DFT results

Formula; Space group; System; experiment; Functional; Remark; Result
CsK2P; Fm-3m; -; -; DFT (LDA); doubtful; harmonic mean of the directional hole effective masses 0.822 m₀
zinc-blende GaSb; F-43m; +2.25% uniaxial strain along [111], other dimensions held; unstrained GaSb (ZnS type, F-43m): band gap 0.7 eV (298 K); DFT-r2SCAN; -; calculated direct gap Eg,dir 0.165 eV
cristobalite-type BPO4; I-4; +1.5% biaxial strain in the (110) plane, other dimensions held; -; PBEsol+D3; -; "strain energy 2.889 meV atom⁻¹; average in-plane normal stress (+ tensile, − compressive) 2.993 GPa"
Cu1 Ir1; P-6m2; -; -; RPBE; -; atomic volume 14 Å³/atom
Al1 Ba1 Ge1 H1; P3m1; -; -; DFT-PBEsol; -; "GH 39.95 GPa; Young's modulus (Voigt–Reuss–Hill average) 95.04 GPa; elastic tensor component C11 129.5 GPa; elastic tensor component C12 30.02 GPa; elastic tensor component C13 26.03 GPa"
B1 Ca1 N1 Ni1; P4/nmm; -; -; DFT-PBEsol; -; "phonon resistivity ρph perpendicular to c at T = 300 K 30.04 μΩ cm; phonon-limited electrical resistivity ρc at 300 K 129.5 μΩ cm; electron-phonon coupling constant λ 0.286; electron mean free path at 300 K 12.39 nm"
C1 Hf4 N3; Pm-3m; -; -; DFT-PBEsol; -; bulk modulus B0 283 GPa
Al2 As2 In1 Sb1; I-4m2; -; -; DFT-r2SCAN; -; electron band mass 0.11 m₀
B1 N1; P-6m2; (0001) biaxial strain, ε = -1.5%; -; rev-vdW-DF2; -; "elastic tensor component C11 972.4 GPa; elastic tensor component C12 260.1 GPa; elastic tensor component C13 7.75 GPa; elastic tensor component C33 36.44 GPa; elastic tensor component C44 -2.92 GPa"
Nb6 Sb1 Sn1; Pm-3; -; -; DFT-PBEsol; doubtful; DOS near EF (about ±0.4 eV) 0.814 states/eV per atom
Al3 Ta1; I4/mmm; lattice fixed to that of HfAl3; -; DFT-PBEsol; doubtful; ωp ∥ c 2.212 eV
LiIrGa2; Fm-3m; -; a = 6.032 Å (295 K, powder X-ray diffraction); DFT-PBEsol; -; "unit-cell parameter a 6.016 angstrom; density 10.33 g/cm³; average nearest-neighbor distance 2.605 angstrom; minimum first-shell distance around Ga 2.605 angstrom; maximum distance from Ga to its first-shell neighbors 2.605 angstrom"
C2 Nb1 Ta1; P-3m1; -; -; DFT-PBE; -; atomic volume 12 Å³/atom
Al2 As1 P1; P-4m2; -; -; DFT-PBEsol; -; θD from the mean sound velocity 443.9 K
Cd1 Pb1 Se2; R-3m; -; -; DFT-PBE; -; electron band mass 0.20 m₀
rock-salt CaSe; Fm-3m; -1% biaxial strain in the (001) plane; unstrained CaSe (Fm-3m): highest zone-centre phonon 168 cm⁻¹ (single crystal, infrared reflection); DFT-PBEsol; without LO-TO splitting; highest optical phonon frequency at Γ 195 1/cm
SiGe; P-6m2; -1.2% biaxial strain in the (10-10) plane; -; GW (G₀W₀@PBE); -; calculated direct gap Eg,dir 0.993 eV
ZnAl2O4 spinel; Fd-3m; at p = 12 GPa; ZnAl2O4 (Fd-3m) at ambient pressure: volume 9.44 Å³/atom (diffraction); PET-OMat-S (machine-learned potential); -; atomic volume 9 Å³/atom
zinc blende GaP; -; +1% biaxial strain in (001), no Poisson relaxation; unstrained GaP (zincblende, F-43m): hole mass 0.5 m_e (300 K); DFT (LDA); -; "harmonic mean of the directional hole effective masses 0.186 m₀; strain energy 2.454 meV atom⁻¹; average in-plane normal stress (+ tensile, − compressive) 1.927 GPa"
Se3 Te1; R-3c; -; -; DFT (LDA); -; calculated band-gap energy 0.0 eV
ZnO; F-43m; +2% biaxial strain in the (001) plane; unstrained ZnO (hexagonal, P63mc): electron mass 0.27 m_e (300 K); DFT-r2SCAN; -; electron band mass 0.17 m₀
Ag1 Cu2 Ni1; P4/mmm; -; -; DFT-r2SCAN; -; wavenumber of the lowest-lying optical phonon at the Brillouin zone centre (negative if imaginary) 124.8 1/cm
MgBeSe2; P3m1; -; -; DFT-PBEsol; -; electron band mass 0.21 m₀
B2 Ti1 V1; P4/mmm; -; -; DFT-PBEsol; without LO-TO splitting; highest optical phonon frequency at Γ 691 1/cm
C1 Hf2 N2 Zr1; P3m1; -; -; PW91; -; DOS near EF (about ±0.2 eV) 0.272 states/eV per atom
L11 PtCu; R-3m; at p = 3 GPa; -; DFT-PBEsol; -; "DOS near EF (about ±0.2 eV) 0.413 states/eV per atom; avg. Fermi velocity vF 7.568 10⁵ m/s"
In1 N2 Sc1; R-3m; -; -; DFT-r2SCAN; -; θD from the mean sound velocity 610.7 K
Al3 Ga1 N4; I-42m; (100) biaxial strain, ε = -1.5%; -; SevenNet-0+D3(BJ) (machine-learned potential); -; atomic volume 11 Å³/atom
C1 N1 Na1 O1; R3m; at p = 2 GPa; -; DFT-PBEsol; -; "elastic tensor component C11 46.09 GPa; elastic tensor component C12 21.41 GPa; elastic tensor component C13 32.21 GPa; elastic tensor component C33 119.1 GPa; elastic tensor component C44 -6.43 GPa"
K1 Sb1 Sn1; P63mc; -; volume 35.89 Å³/atom (diffraction); DFT-PBEsol; -; atomic volume 36 Å³/atom
AuInSb; P4/nmm; -; -; DFT-PBEsol; doubtful; DOS near EF (about ±0.2 eV) 0.350 states/eV per atom
Mg3Sb2; P-3m1; -; -; DFT-PBEsol; doubtful: the gap is so narrow that the bands may be crossed or inverted; calculated direct gap Eg,dir 1.077 eV